DFT results

We ran PBE on monoclinic W₃Ta₂ZrC₆ (Cm) (under uniaxial strain of +1.6% in the [010] direction, other dimensions fixed) and found that its mean density of states in a window of roughly ±0.4 eV centred on EF is 0.382 states/eV per atom, its strain energy per atom is 4.654 meV atom⁻¹ and its uniaxial stress (+ tensile, − compressive) is 8.597 GPa.

We ran revPBE on monoclinic Cd₃Pd₃Sb₂ (Pm) ((010) in-plane biaxial strain of +3%) (remark: doubtful: it includes the strain energy of another functional's geometry) and found that its strain energy per atom is -5.824 meV atom⁻¹.

We ran r²SCAN on cubic tellurium (Pm3̄m) (pressurized to 1 GPa) and found that its volume per atom is 31.9 Å³/atom. As measured, Te (P3121) at ambient pressure has a volume of 33.94 Å³/atom (diffraction).

We ran r2SCAN+rVV10 on Al4TeSe2S (P3m1) (+1.5% shear strain between [1-100] and [0001]) and found that its strain energy per atom is 0.147 meV atom⁻¹ and its shear stress component is 0.123 GPa.

When α-Si3N4 (P31c) (-0.5% biaxial strain in the (11-20) plane) is calculated with HSE06+D4, the calculated direct band gap is 6.114 eV. In experiments on unstrained Si3N4 (P31c), the optical gap is 5.6 eV (powder, diffuse reflectance edge).

When Laves phase Bi₂K ((001) in-plane biaxial strain of +2.4%) is calculated with r²SCAN (remark: doubtful), the mean density of states in a window of roughly ±0.2 eV centred on EF is 0.586 states/eV per atom.

We ran PBE on monoclinic SnSi₃C₂Ge₂ (Pm) and found that its shortest Sn nearest-neighbour distance is 2.318 Å and its first-shell Sn bond distance (max.) is 2.318 Å.

We ran MACE-MPA-0+D3(BJ) (machine-learned potential) on monoclinic BiSbTe₃ (Cm) and found that its volume per atom is 32.7 Å³/atom.